Calculated properties

Compound & Symmetry & Case & Theory & Remark & Result & observed \\
\hline
macedonite (PbTiO$_3$) & - & -0.8% uniaxial deformation along [110] & PBEsol & - & mean atomic volume 12.7 Å3/atom & unstrained PbTiO3 (P4mm): volume = 12.63 Å³/atom (diffraction) \\
Au$_2$Ag$_7$Sn$_3$ & Amm2, orthorhombic & +2.4% shear deformation between [010] and [100] & PBEsol & doubtful & average DOS within approximately ±0.4 eV of the Fermi level 0.283 states/eV per atom & - \\
Ca2Ni5Ga6Al6 & R-3m & - & PBE & - & ΔH$_f$ -0.36 eV atom⁻¹ & - \\
RbLiTa$_2$O$_6$ & Fm$\bar{3}$m, cubic & - & MACE-MPA-0+D3(BJ) (machine-learned potential) & - & mean atomic volume 12.8 Å3/atom & - \\
CrAsS$_4$ & - & 2D form, in-plane strain: +2.25%, biaxial & HSEsol & not the ground state & maximum local spin moment 3.091 μB & - \\
MgS & P6$_3$mc, hexagonal & - & PBE0@PBE & - & computed energy gap 5.22 eV & - \\
Sr2ZrTiO6 & P4/mmm & at 15 GPa & rigid-ion Morse (force field) & - & wavenumber of the lowest-lying optical phonon at the Brillouin zone centre (negative if imaginary) -134.4 cm⁻¹ & - \\
In$_2$B$_4$N$_3$P$_3$ & Cm, monoclinic & using the Ga$_2$B$_4$N$_3$P$_3$ cell parameters & PBEsol & - & mean nearest-neighbor separation 1.748 Å; average In-site bond length (first coordination sphere) 2.056 Å & - \\